First-principles data

crystal, symmetry, theory, remark, result, experimental value
Ir15TbLa16O48, P-1, DFT-r2SCAN, -, enthalpy of formation -2.32 eV atom⁻¹, -
SrSiN2, C2/c, DFT-r2SCAN, -, density 4.63 g/cm3; energy relative to competing phases 41 meV/atom; cohesive energy of the solid 5.36 eV atom⁻¹, -
lanthanum tantalate, C2/c, DFT-r2SCAN, -, mean atomic volume 13.8 Å³ per atom, LaTaO4 (Cmc21): volume = 13.70 Å³/atom (diffraction)
Ac3BC2N, Cmcm, DFT-r2SCAN, -, density 8.69 g/cm3; energy relative to competing phases 32 meV/atom; cohesive energy of the solid 5.83 eV atom⁻¹; electronic density of states at the Fermi level N(EF) 0.29 per eV per atom, -
strontium tellurate, Pbcn, DFT-r2SCAN, -, enthalpy of formation -1.96 eV atom⁻¹, -
Co2Sm3Ge3, Cmcm, DFT-r2SCAN, 4f moments left out, maximum local magnetic moment 1.43 μ_B; volume magnetization μ0M 0.00 T; abs(P(EF)) 0.00 %; energy by which FM order is favored over the best competing order -9 meV per magnetic atom, -
Al5Ni2Fe3, R-3m, DFT-r2SCAN, -, computed bandgap energy 0.00 eV, -
RuPrGe, P4/nmm, DFT-r2SCAN, -, bulk modulus B 83 GPa, -
Mg5Bi2Te2, P-4m2, r2SCAN+rVV10, -, net spin moment 0.00 Bohr magnetons per atom, -
calcite-type ScBO3, R-3c, DD-RSH-CAM, -, computed bandgap energy 8.38 eV, -
Ra4TiO6, Amm2, DFT-r2SCAN, -, flatness of the Wulff construction 1.62; surface area fraction of the dominant form on the equilibrium crystal shape 48 %; Wulff-shape surface energy Σγ_hkl A_hkl/ΣA_hkl 0.48 J m⁻²; 5 nm particle formation energy -2.810 eV atom⁻¹, -
Zr9Ta3Pd32Al14, P4mm, DFT-r2SCAN, -, density 9.27 g/cm3; energy relative to competing phases 42 meV/atom; cohesive energy of the solid 5.22 eV atom⁻¹; electronic density of states at the Fermi level N(EF) 0.40 per eV per atom, -
TlZn16Ge8Si8As31, P1, r2SCANh, -, density 5.14 g/cm3, -
NaLa3Ga4, Pmmn, r2SCAN+rVV10, -, modulus of rigidity (G) 25 GPa; Young's modulus of elasticity 60 GPa, -
Tm3DyO6, Ia-3, DFT-r2SCAN, -, mean atomic volume 14.2 Å³ per atom, -
V2TeO8, P-3, r2SCAN+U+rVV10, -, mean atomic volume 14.1 Å³ per atom, -